Simulation summary

zinc(II) oxide [I4cm, No. 108]; r²SCAN-L; calculated direct band gap 1.054 eV; vs measured: ZnO (P63mc): band gap = 3.35 eV (300 K)
Zn<sub>2</sub>ZrF<sub>8</sub>(110) surface [C2/m, No. 12], slab thickness = 11.2 Å; DFT (PBEsol); calculated direct band gap 4.560 eV
InGa<sub>2</sub>P<sub>2</sub>Sb(010) surface [Imm2, No. 44], slab thickness = 8.2 Å; HSEsol; calculated direct band gap 0.952 eV
Ra2CaWO6 [Fm-3m]; HSE06 hybrid DFT; calculated direct band gap 4.247 eV
Ba<sub>4</sub>CaF<sub>10</sub>(101) surface [I4/m, No. 87], slab thickness = 10.2 Å; HSE06 hybrid DFT; calculated direct band gap 7.437 eV
MgHg2SSe2 [Cmc21], (010) surface, 7.3 Å film; HSE12s; calculated direct band gap 2.109 eV
NaBeP(11-20) surface [P-6m2, No. 187], slab thickness = 20.1 Å; DFT (PBEsol); calculated direct band gap 0.901 eV
YP5 [P21/m]; r²SCAN+rVV10; calculated direct band gap 0.942 eV
SrInBF<sub>6</sub> [P1, No. 1]; HSE06 hybrid DFT; calculated direct band gap 3.884 eV
MgHgZnS<sub>3</sub>(010) surface [Imm2, No. 44], slab thickness = 8.0 Å; HSEsol; calculated direct band gap 2.484 eV
huanzalaite (magnesium tungsten oxide), (001)-oriented surface, slab thickness = 7.4 Å; PBE0@PBE; calculated direct band gap 5.434 eV; vs measured: bulk MgWO4 (wolframite, monoclinic, P2/c): band gap = 4.06 eV
RbNaMgO<sub>2</sub>, (001)-oriented film, thickness: approx. 9 Å, indexing: ordered cell; HSEsol+SOC; calculated direct band gap 2.920 eV
K<sub>3</sub>LaBr<sub>6</sub> [R-3, No. 148]; WC; calculated direct band gap 4.155 eV
InSbO<sub>3</sub>(11-20) surface [R3m, No. 160], slab thickness = 5.9 Å; DFT (PBEsol) (remark: doubtful: the cells may differ in a second way, such as a distortion that only some of them made, so their differences needn't come from the stated change); calculated direct band gap 2.997 eV
LiSnBr3 [Cmc21], sheet, 2 layers; MS2; calculated direct band gap 3.049 eV
LiSrAs [Pnma, No. 62]; sX-LDA; calculated direct band gap 1.354 eV
MgOsO<sub>4</sub> [Cmmm, No. 65]; HSE12+SOC; calculated direct band gap 2.329 eV
YScCSe(11-20) surface [P6<sub>3</sub>mc, No. 186], slab thickness = 5.4 Å; DFT (PBEsol); calculated direct band gap 0.345 eV
WMoS<sub>3</sub>Se [Pmc2<sub>1</sub>, No. 26]; HISS+SOC; calculated direct band gap 2.023 eV
HRhS<sub>2</sub> [Pmn2<sub>1</sub>, No. 31], 2D slab, 1 monolayer; r²SCAN+D3(BJ); calculated direct band gap 0.934 eV
CaZnP [C2/m, No. 12]; HSEsol; calculated direct band gap 1.200 eV
BeHgZnS<sub>3</sub> [Imm2, No. 44]; DFT (PBEsol); calculated direct band gap 1.293 eV
BaCaSi(010) surface [Pnma, No. 62], slab thickness = 10.0 Å; HSE06 hybrid DFT; calculated direct band gap 0.693 eV
YbAuSb [P63mc], (10-10) surface, 4.0 Å film; HSE06 hybrid DFT (remark: doubtful); calculated direct band gap 0.531 eV
NaSnF<sub>2</sub>Br(010) surface [P2<sub>1</sub>/m, No. 11], slab thickness = 8.1 Å; HSE06 hybrid DFT; calculated direct band gap 4.289 eV
CsAuC2 [P4/mmm], (110) surface, 16.7 Å film; TASK; calculated direct band gap 2.755 eV
α-lithium iridate(010) surface, slab thickness = 12.6 Å; HSE06 hybrid DFT; calculated direct band gap 1.179 eV; vs measured: bulk Li2IrO3 (C2/m): band gap = 0.34 eV (optical conductivity onset)
SrCaO4 [C2/m], (010) surface, 9.5 Å film; HSE06 hybrid DFT; calculated direct band gap 3.873 eV
Sr<sub>2</sub>VN<sub>3</sub>(001) surface [C2/c, No. 15], slab thickness = 18.3 Å; DFT (PBEsol); calculated direct band gap 1.605 eV
MgBiO<sub>3</sub>(11-20) surface [R-3, No. 148], slab thickness = 5.6 Å; r2SCAN meta-GGA; calculated direct band gap 1.724 eV
Ag<sub>2</sub>Zn<sub>2</sub>TeO<sub>6</sub>(010) surface [C2/m, No. 12], slab thickness = 4.6 Å; DFT (PBEsol); calculated direct band gap 1.341 eV
BeZn<sub>2</sub>Te<sub>3</sub>(100) surface [Imm2, No. 44], slab thickness = 10.4 Å; MS0; calculated direct band gap 2.383 eV